Computed values

PBEsol gives CrTh2N4(114) surface (I4/mmm) (ISPIN = 1) a surface energy σ of 1.45 J/m^2.
r²SCAN gives InZr2TiN5 (Cm) a ρ of 5.03 g/cm3, an E_hull (compound itself excluded from the hull) of 95 meV per atom, a cohesive energy E_c of 6.02 eV/atom and a DOS at E_F of 0.20 per eV per atom.
r²SCAN predicts that RbBC8 (P-62m) has a G of 62 GPa and an E-modulus of 150 GPa.
r²SCAN gives FeCoAl2 (Imma) a lowest energy among non-FM spin configurations, referenced to FM of -24 meV per magnetic atom.
r²SCAN gives SrLaCrRuO6 (P2) a cell volume per atom of 11.9 Å³/atom.
PBEsol gives B20 CoSi (P213) a compression modulus of 242 GPa. In experiments on it, the bulk modulus is 207 GPa.
LDA gives FePd2Be3 (P4/mmm) a formation energy per atom of -0.45 eV/atom.
r²SCAN gives Fe3CoAs4 (Pm) a compression modulus of 94 GPa.